DFT-PBEsol predicts that cubic ZrO₂ (space group #225) has a density of 6.290 g/cm³, a mean distance to the nearest neighbour of 2.194 Å, a lattice constant a of 5.067 Å and a shortest distance from Zr to another atom of 2.194 Å. Experiment gives it a density of 5.9 g/cm³ (cubic, stabilised with CaO) and a = 5.09 Å (cubic fluorite, extrapolated to 0 K).
PET-MAD-S 1.6+D3(BJ) (machine-learned potential) predicts that trigonal Fr₃HBr₂ (space group #164) (remark: without LO-TO splitting) has a highest zone-center phonon of 421 cm⁻¹.
r2SCAN+D3(BJ) gives monoclinic C₆H₄BrNO (space group #14) (remark: doubtful) an electron effective mass of 5.55 electron masses.
DFT-PBEsol predicts that triclinic MnSnF₆ (space group #2) has a magnetic moment of 0.00 μB per atom.
r2SCAN-L predicts that monoclinic Sr₂SnPbO₆ (space group #12) has a theoretical smallest direct gap of 1.182 eV.
GFN1-xTB (tight binding) predicts that trigonal Ti₆O (space group #162) has a volume of 15.8 Å³ per atom. Experiment gives Ti6O (P-31m) a volume of 15.43 Å³/atom (diffraction).
vdW-DF predicts that monoclinic CuAgAl₂S₃Te (space group #8) has an electron effective mass of 0.23 electron masses.
PET-OMat-S (machine-learned potential) gives cubic RuAuP (space group #216) a bulk modulus of 173 GPa.
MACE-MPA-0 (machine-learned potential) predicts that tetragonal MoFeIr₂ (space group #123) (ε_[001] = -2.4%, uniaxial) has an energy relative to the unstrained cell of 9.797 meV/atom and a uniaxial stress, positive in tension of -8.904 GPa.
DFT-PBEsol predicts that Cd2PtSn (space group Cmc21) has a formation energy of -0.28 eV per atom.
WC predicts that tetragonal SrCuSBr (space group #129) (remark: doubtful: it includes the strain energy of another functional's geometry) has a formation energy of -1.22 eV per atom.
PET-OMat-S+D3(BJ) (machine-learned potential) predicts that 2H-ZnS has an energy relative to the P3m1 structure of 3.07 meV/atom.
HSE06@PBE gives Ge2STe (space group R3m) (-0.75% biaxial strain in the (0001) plane) a theoretical smallest direct gap of 0.537 eV.
DFT-PBEsol predicts that cubic TiOsFeAl (space group #216) (+3.6% (001) biaxial strain) has a density of states within about 0.2 eV of the Fermi level of 0.822 states/eV per atom, a mean Fermi velocity of 2.512 10⁵ m/s, a spin polarisation near the Fermi level of -62.08 %, a largest spin moment on one atom of 0.927 μB, a magnetocrystalline anisotropy (positive for an easy axis) of -0.247 meV/atom and a magnetocrystalline anisotropy per volume (positive for an easy axis) of -2.907 MJ/m³.
DFT (LDA) gives trigonal Ca₂PI (space group #156) a volume of 30.6 Å³ per atom. Experiment gives Ca2PI (R-3m) a volume of 29.75 Å³/atom (diffraction).
MS-B86bl predicts that cubic BaAlBr₆ (space group #225) (under 6 GPa pressure) has a volume of 37.9 Å³ per atom.
r2SCAN+SOC predicts that monoclinic Ir₄CuAuZn₆ (space group #12) (ordered Immm structure) has a density of states within about 0.4 eV of the Fermi level of 0.252 states/eV per atom and an energy relative to the C2/m order of -3.237 meV/atom.
hybrid DFT (HSE06) predicts that monoclinic SnO₂ (space group #12) (constrained to the PbO₂ lattice) has a theoretical smallest direct gap of 1.879 eV. Experiment gives SnO2 (P42/mnm) a band gap of 3.5 eV (n-type electrode).
HSE12 predicts that tetragonal TiMo₂Al₂ (space group #127) has a density of states within about 0.2 eV of the Fermi level of 0.106 states/eV per atom.
r2SCAN+rVV10 predicts that triclinic C₁₀H₁₂As₂ (space group #2) has a theoretical band gap of 2.93 eV.
PET-OMat-S (machine-learned potential) predicts that orthorhombic TaIr₂ (space group #65) has a lowest optical phonon at the zone centre (negative if imaginary) of 62.75 cm⁻¹.
DFT (r2SCAN) predicts that V5S4 (space group I4/m) (+2.4% biaxial strain in the (100) plane) (remark: doubtful) has an energy relative to the unstrained cell of 10.98 meV/atom.
HSE06+D3(BJ) gives triclinic C₁₈H₄Cl₄As₄S₄ (space group #2) (under 1 GPa pressure) a theoretical smallest direct gap of 1.616 eV.
DFT (r2SCAN) predicts that monoclinic Cr₂HfZr₂S₈ (space group #12) (remark: doubtful) has a volume of 21.1 Å³ per atom.
PET-OMat-S (machine-learned potential) gives orthorhombic YCd₄ (space group #51) a shear modulus (Hill average) of 20.44 GPa, a Young's modulus (Hill average) of 54.10 GPa, a Poisson's ratio (Hill average) of 0.324, a longitudinal speed of sound in a polycrystal of 3.237 km/s, a transverse speed of sound in a polycrystal of 1.653 km/s and an elastic Debye temperature of 191.4 K.
SevenNet-l3i5 (machine-learned potential) gives Pd2AuIn4 (space group C2/m) a formation energy of -0.37 eV per atom.
SevenNet-0 (machine-learned potential) predicts that rhombohedral Li₃AgF₆ (space group #146) has a shear modulus (Hill average) of 15.77 GPa, a Young's modulus (Hill average) of 42.82 GPa, an elastic constant C11 of 77.40 GPa, an elastic constant C12 of 42.15 GPa, an elastic constant C13 of 35.44 GPa and an elastic constant C33 of 72.68 GPa.
HSEsol+SOC gives tetragonal SrPt₂As (space group #122) a density of states within about 0.2 eV of the Fermi level of 0.210 states/eV per atom.
hybrid DFT (HSE06) gives Rb2PdSSe (space group C2/m) (C2/m order with 50% unlike pairs) a formation energy of -1.02 eV per atom.
DFT-PBEsol predicts that orthorhombic YNiGe₂ (space group #63) has a density of states within about 0.2 eV of the Fermi level of 0.411 states/eV per atom.
rMS-RPBEl gives monoclinic CuGaTe₂ (space group #6) (+1.6% (001) biaxial strain) a density of states within about 0.2 eV of the Fermi level of 0.031 states/eV per atom.
rMS-RPBEl gives ZrTiMoO6 (space group Cm) (remark: doubtful: it includes the strain energy of another functional's geometry) a formation energy of -2.48 eV per atom.